First-principles data

Sn$_{2}$Pb$_{13}$Si (tin lead silicide) (P3m1) by PET-OMat-S (machine-learned potential) (remark: without LO-TO splitting) → highest Γ-point phonon frequency 234 cm-1
InAlO3 (R3c), -1% biaxial strain in the (0001) plane by r²SCAN (remark: without LO-TO splitting) → highest Γ-point phonon frequency 713 cm-1
BaAl$_{2}$TiO$_{6}$ (barium aluminum titanium oxide) (R32) by PBEsol (remark: without LO-TO splitting) → highest Γ-point phonon frequency 788 cm-1
C$_{13}$H$_{16}$Ru (P$\bar{1}$), at a pressure of 4 GPa by HSE06+D3(BJ) (remark: without LO-TO splitting) → highest Γ-point phonon frequency 3278 cm-1
rhombohedral zinc orthogermanate, -3% uniaxial deformation along [0001] by B3LYP (remark: without LO-TO splitting) → highest Γ-point phonon frequency 798 cm-1; vs measured: unstrained Zn2GeO4 (R-3): highest zone-centre phonon = 802 cm⁻¹ (micro-Raman)
C$_{6}$H$_{4}$N$_{2}$Se (P2$_{1}$/c), at a pressure of 6 GPa by r²SCAN+D3(BJ) (remark: without LO-TO splitting) → highest Γ-point phonon frequency 3263 cm-1
Ca$_{2}$ZnGe (calcium zinc germanide) (Fm$\bar{3}$m) by PET-OMat-S (machine-learned potential) (remark: without LO-TO splitting) → highest Γ-point phonon frequency 180 cm-1
Co-Pt-Pd compound CoPt$_{2}$Pd$_{3}$ (R32) by EAM (force field) (remark: without LO-TO splitting) → highest Γ-point phonon frequency 219 cm-1